Computed values

crystal & symmetry & system & functional & remark & result & lab value \\
\hline
titanium monoaluminide & Pmma, No. 51 & - & TM & - & formation energy -0.4 eV per atom & TiAl (P4/mmm): formation enthalpy -72.7 kJ/mol \\
BInPSb & R3m, No. 160 & [0001] axis strained uniaxially by -1.5% & r2SCAN & - & lattice constant a 3.941 Å; lattice constant c 19.38 Å; density 5.320 g/cm³; mean distance to the nearest neighbour 2.191 Å; shortest distance from Sb to its first shell of neighbours 2.389 Å; longest distance from Sb to its first shell of neighbours 2.389 Å & - \\
AsKNa$_2$S$_4$ & I$\bar{4}$2m, No. 121 & - & LDA & - & volume 24 Å³ per atom & - \\
rubidium hexafluorotantalate(V) & Fm$\bar{3}$m, No. 225 & under uniaxial strain of +2% in the [001] direction, other dimensions fixed & SG4 & - & static dielectric constant 4 & - \\
AlIr$_3$Si$_2$ & P4/mmm, No. 123 & - & PBEsol & - & lowest optical phonon at the zone centre (negative if imaginary) 36.36 cm⁻¹ & - \\
Al$_2$CuRu & Fm$\bar{3}$m, No. 225 & - & HSE06 & without LO-TO splitting & highest zone-center phonon frequency 323 cm⁻¹ & - \\
Ba5SSe4 & Immm & - & PBEsol & - & static dielectric constant 14 & - \\
ordered In$_{0.5}$Al$_{0.25}$Ga$_{0.25}$Te & I$\bar{4}$2m, No. 121 & - & LDA & - & theoretical band gap 0.0 eV & - \\
carborundum & Imm2, No. 44 & - & PBEsol on HSE06 bands with spin–orbit coupling & doubtful & hole mobility at 300 K (mean over directions) 798.5 cm²/(V s) & SiC (phase not stated): hole mobility 40 cm²/(V s) (300 K, drift mobility, purest material) \\
zinc-blende aluminum monophosphide & F$\bar{4}$3m, No. 216 & - & r2SCANh & - & theoretical smallest direct gap 4.445 eV & smallest direct gap 3.62 eV \\
AlCo$_7$ & Fm$\bar{3}$m, No. 225 & [001] axis strained uniaxially by +1.5% & PET-OMat-S (machine-learned potential) & - & energy relative to the unstrained cell 0.952 meV/atom; uniaxial stress, positive in tension 1.822 GPa & - \\
ordered AlSe$_{0.5}$S$_{0.5}$ & R3m, No. 160 & - & PET-MAD-S 1.6+D3(BJ) (machine-learned potential) & - & shear modulus (Hill average) 14.56 GPa; Young's modulus (Hill average) 36.19 GPa; elastic constant C11 108.6 GPa; elastic constant C12 29.71 GPa; elastic constant C13 6.24 GPa; elastic constant C33 12.57 GPa & - \\
C$_2$GeN$_4$ & Pn$\bar{3}$m, No. 224 & - & PBEsol & - & volume 23 Å³ per atom & - \\
AlAsGa$_3$N$_3$ & Cm, No. 8 & - & PBEsol & - & volume 13 Å³ per atom & - \\
SnGe3STe3 & Pm & - & r2SCAN & doubtful: the gap is so narrow that the bands may be inverted & hole mass (harmonic mean over directions) 0.114 m_e & - \\
MgO$_5$TiZr & Cmc2$_1$, No. 36 & at 4 GPa & PBEsol & - & static dielectric constant 19 & - \\
AlCoNbNi & F$\bar{4}$3m, No. 216 & at 3 GPa & HSE06 & - & theoretical band gap 0.0 eV & - \\
ordered MgAl$_{1.5}$In$_{1.5}$ & C222, No. 21 & - & LDA & - & density of states within about 0.4 eV of the Fermi level 0.390 states/eV per atom; energy of mixing from MgIn3 and MgAl3 in the I4/mmm structure 53.23 meV/atom & - \\
Al4PAs3 & Pmm2 & - & r2SCAN & - & mean electron effective mass 0.31 electron masses & - \\
Al$_3$CuIrNiZr$_3$ & P$\bar{6}$, No. 174 & - & PBEsol & without LO-TO splitting & highest zone-center phonon frequency 327 cm⁻¹ & - \\
Bi2CuO4 & P4/ncc & - & SevenNet-0 (machine-learned potential) & not the ground state; without LO-TO splitting & highest zone-center phonon frequency 494 cm⁻¹ & Bi2CuO4 (P4/ncc): highest zone-centre phonon 589 cm⁻¹ (film, 700 nm, 295 K, Raman) \\
Ag$_2$Na$_2$Se$_4$Ti & C222, No. 21 & - & HSE06 & doubtful: it includes the strain energy of another functional's geometry & formation energy -0.9 eV per atom & - \\
full-Heusler Co$_2$GaHf & - & [111] axis strained uniaxially by -3% & MACE-MPA-0 (machine-learned potential) & - & lowest optical phonon at the zone centre (negative if imaginary) 187.8 cm⁻¹ & - \\
C$_6$Si$_5$Zr & R3, No. 146 & - & PET-OMAD-S (machine-learned potential) & - & formation energy -0.1 eV per atom & - \\